Simulation summary

We ran DFT-PBEsol on ordered In0.5Al0.5Sb (P-4m2) (under uniaxial strain of +2.4% in the [001] direction, other dimensions fixed) and found that its calculated Eg^dir is 0.355 eV.
We ran MACE-MPA-0 (machine-learned potential) on Mn6ZnSnC2 (P4/mmm) and found that its enthalpy of formation is -0.09 eV atom⁻¹.
We ran SevenNet-l3i5 (machine-learned potential) on cubic PbTiO3 (relaxed from Pmmm) and found that its average volume per atom is 12.5 Å³ per atom. When PbTiO3 (P4mm) is measured, the volume is 12.68 Å³/atom (298 K, diffraction).
We ran DFT-r2SCAN on Ba2CaSn3O9 (P-3m1) (at the lattice parameters of Ba2CaTi3O9) and found that its CBM effective mass is 0.27 m_0.
We ran WC on a nanosheet of GeSe (uniaxial ε = +1.6% along the shortest lattice translation) and found that its directionally averaged hole effective mass (harmonic mean) is 0.116 m_0.
When Yb3SnO (Pm-3m) (at the lattice parameters of Sr3SnO) is calculated with SevenNet-l3i5 (machine-learned potential), the Voigt–Reuss–Hill shear modulus is 16.86 GPa, the Young's modulus E in the Hill approximation is 35.94 GPa, the elastic constant C11 is 25.38 GPa, the elastic constant C12 is 8.01 GPa and the elastic constant C44 is 26.23 GPa.
When ordered Mg0.5Zn0.5O (P4/mmm) (uniaxial strain ∥ [100]: -1%) is calculated with DFT-PBE, the average volume per atom is 10.0 Å³ per atom.
We ran MACE-MPA-0 (machine-learned potential) on TiNiSi4 (P2/c) and found that its average volume per atom is 13.3 Å³ per atom.
When HfSnSe4 (P-3m1) is calculated with DFT-HSE06, the calculated Eg^dir is 1.657 eV.
We ran PET-OMAD-S (machine-learned potential) on Hf2ZrTiO8 (I-42m) (uniaxial strain ∥ [110]: -2%) and found that its E_strained − E_unstrained is -0.089 meV atom⁻¹ and its longitudinal stress in uniaxial tension (+) or compression (−) is -0.326 GPa.
When a nanosheet of BiSb3Te6 is calculated with DFT-PBEsol, the CBM effective mass is 0.09 m_0.
When Mg3MnO4 (Pm-3m) (-2% biaxial strain in the (001) plane) is calculated with DFT-PBEsol, the average volume per atom is 9.5 Å³ per atom.
When zinc-blende GaN (uniaxial strain ∥ [001]: +2.25%) is calculated with DFT-PBE, the static relative permittivity is 11.2. In experiments on unstrained GaN (zincblende, F-43m), the static permittivity is 9.4 (300 K).
We ran PET-OMat-S (machine-learned potential) on FePd (R-3m) and found that its Voigt–Reuss–Hill shear modulus is 62.03 GPa, its Young's modulus E in the Hill approximation is 164.6 GPa, its elastic constant C11 is 241.2 GPa, its elastic constant C12 is 122.0 GPa, its elastic constant C13 is 97.70 GPa and its elastic constant C33 is 311.4 GPa.
When Sr3ZrSn2O9 (Cmmm) is calculated with MACE-MPA-0 (machine-learned potential), the average volume per atom is 14.2 Å³ per atom.
We ran DFT-PBEsol on cinnabar-type HgTe ((0001) in-plane biaxial strain of -2%) and found that its average volume per atom is 28.5 Å³ per atom. Experiment gives unstrained HgTe (F-43m) a volume of 33.50 Å³/atom (diffraction).
When K3ScCl6 (Fm-3m) is calculated with DFT-PBEsol (remark: doubtful), the directionally averaged hole effective mass (harmonic mean) is 2.100 m_0.
When GaIn3P2Sb2 (R3m) is calculated with DFT-PBE, the calculated band gap is 0.00 eV.
We ran PET-OMat-S (machine-learned potential) on Cu2TlSe2 (I4/mmm) (uniaxial strain ∥ [100]: +1.5%) and found that its average volume per atom is 21.6 Å³ per atom.
We ran SevenNet-0 (machine-learned potential) on NaLaHfTiO6 (F-43m) and found that its average volume per atom is 12.8 Å³ per atom.
We ran PET-OMat-S (machine-learned potential) on Ru4C3Si (R3) (remark: without LO-TO splitting) and found that its highest optical phonon frequency at Γ is 680 1/cm.
When MgPbSSe (R3m) is calculated with revPBE, the average volume per atom is 24.4 Å³ per atom.
When ordered Al0.75In0.25N (Pm-3m) is calculated with DFT-r2SCAN, the CBM effective mass is 0.36 m_0.
When ScIn2BN4 (Pm) is calculated with DFT-PBEsol, the calculated band gap is 0.83 eV.